{"formula": "HfZrO", "sg": "P3m1", "xc": "r²SCAN", "a [Å]": 3.235, "cell parameter along the c axis [Å]": 5.192, "ρ_calc [g/cm3]": 10.08, "avg. NN distance r_NN [Å]": 2.310, "Hf–neighbour distance averaged over the 3 closest atoms [Å]": 2.297}
{"formula": "BaAl4O7", "sg": "P63/m", "xc": "HSE06", "formation energy from the elements [eV per atom]": -3.2}
{"formula": "Pb3SSeTe", "sg": "P3m1", "case": "As substituting for Se (site 2 of 2), 1 in 6", "xc": "HSE12", "calculated widest DOS gap near the Fermi level E_F [eV]": 0.790, "calculated occupied-unoccupied gap [eV]": 0.000}
{"formula": "Ir₄NiCuGa₂", "sg": "P4/mmm, tetragonal", "case": "Pt replacing Ni, 1 out of 4", "xc": "PBEsol", "a [Å]": 4.225, "cell parameter along the c axis [Å]": 5.957, "mean distance between the dopant and its 8 nearest neighbours [Å]": 2.622, "lattice volume change on a per-atom basis [%]": 1.397}
{"formula": "UCuBi₂", "sg": "P4/nmm, tetragonal", "case": "(100)-oriented surface, film thickness 9.0 Å", "xc": "LDA", "remark": "not the ground state", "γ_surf [J m⁻²]": 1.1}
{"formula": "W₂CoRuCu₃Ni", "sg": "C2/m, monoclinic", "xc": "HSE06", "remark": "doubtful", "bulk modulus B_0 [GPa]": 208}
{"formula": "Nb₂MoCo", "sg": "Fm3̄m, cubic", "xc": "PBEsol", "a [Å]": 6.240, "ρ_calc [g/cm3]": 9.314, "avg. NN distance r_NN [Å]": 2.702, "shortest interatomic distance [Å]": 2.702}
{"formula": "PtCoO₂", "sg": "R3̄m, rhombohedral", "case": "F replacing O, 1 out of 14", "xc": "N12", "mean density of states in a window of roughly ±0.4 eV centred on E_F [states/eV per atom]": 0.413}
{"formula": "Ir₅Pt", "sg": "Cmmm, orthorhombic", "case": "(010)-oriented surface, film thickness 5.8 Å", "xc": "r2SCAN+SOC", "work function φ [eV]": 5.5}
{"formula": "SbP", "sg": "P1̄, triclinic", "case": "neutral P antisite on the Sb site, 36 atoms per supercell", "xc": "LDA", "remark": "doubtful: the cells may differ in a second way, such as a distortion that only some of them made, so their differences needn't come from the stated change", "mean density of states in a window of roughly ±0.4 eV centred on E_F [states/eV per atom]": 0.179}
{"formula": "In₅N₃As₂", "sg": "R3̄m, rhombohedral", "case": "(112̄0)-oriented surface, film thickness 3.5 Å", "xc": "r²SCAN", "avg. NN distance r_NN [Å]": 2.341, "slab thickness between the outermost nuclei [Å]": 3.219, "shortest interatomic distance [Å]": 2.191}
{"formula": "Mo₆IrCu", "sg": "Pm3̄, cubic", "case": "neutral Mo antisite on the Ir site, 32-atom cell, μ_i = μ_i(pure element)", "xc": "r²SCAN", "energy of formation [eV]": 0.9}
{"formula": "Ba2Ir2SnSi", "sg": "P4mm", "case": "Bi substituting for Sn, 1 in 4", "xc": "OFR2", "mean density of states in a window of roughly ±0.4 eV centred on E_F [states/eV per atom]": 0.595}
{"formula": "Zr2TiSe6", "sg": "P-3m1", "case": "neutral H interstitial, 36-atom cell, from the pure elements", "xc": "HSE06+D3(BJ)", "remark": "doubtful: it includes the strain energy of another functional's geometry", "energy of formation [eV]": 2.5}
{"formula": "Al4As3Sb", "sg": "Cm", "case": "S substituting for As (site 3 of 4), 1 in 12", "xc": "r²SCAN", "a [Å]": 13.39, "b-axis length [Å]": 8.158, "cell parameter along the c axis [Å]": 9.785, "mean distance between the dopant and its 4 nearest neighbours [Å]": 2.496, "lattice volume change on a per-atom basis [%]": -0.334}
{"formula": "CsCl-type FeSi", "case": "(110)-oriented surface, film thickness 5.8 Å", "xc": "rMS-RPBEl", "work function φ [eV]": 4.8}
{"formula": "VAu3", "sg": "P4/nmm", "case": "(100) surface, 4.7 Å film", "xc": "r2SCAN+SOC", "mean density of states in a window of roughly ±0.2 eV centred on E_F [states/eV per atom]": 0.317}
{"formula": "Cs₂AgFeCl₆ double perovskite", "case": "(110)-oriented surface, film thickness 7.1 Å", "expt.": "bulk Cs2AgFeCl6 (Fm-3m): band gap 1.55 eV", "xc": "HSE06", "remark": "not the ground state", "calculated band gap E_g [eV]": 2.4}
{"formula": "HfZrCoSi2", "sg": "C2/m", "xc": "mBEEF", "remark": "doubtful: it includes the strain energy of another functional's geometry", "formation energy from the elements [eV per atom]": -0.8}
{"formula": "Fr₈Pd₄Sb₃As", "sg": "Imm2, orthorhombic", "xc": "PBEsol", "formation energy from the elements [eV per atom]": -0.3}
{"formula": "SnGe₃", "sg": "R3m, rhombohedral", "case": "neutral Ge vacancy (site 3 of 6), 32 atoms per supercell", "xc": "HSE06", "mean density of states in a window of roughly ±0.4 eV centred on E_F [states/eV per atom]": 0.095}
{"formula": "Cd₂SnGeAs₄", "sg": "I4̄, tetragonal", "case": "neutral Cd vacancy (site 1 of 2), 32-atom cell, μ_i = μ_i(pure element)", "xc": "r²SCAN", "remark": "doubtful", "energy of formation [eV]": 2.4}
{"formula": "Ta₃WS₆Se₂", "sg": "Imm2, orthorhombic", "case": "neutral Se vacancy, 24 atoms per supercell", "xc": "r2SCAN+D3(BJ)", "mean outward relaxation of the nearest neighbours around the defect [Å]": 0.168, "largest host-atom relaxation distance [Å]": 0.466}
{"formula": "SrSc₂FeO₆", "sg": "R3̄, rhombohedral", "case": "Ru replacing Fe, 1 out of 4", "xc": "r²SCAN", "spin polarisation near the Fermi level [%]": 94.74}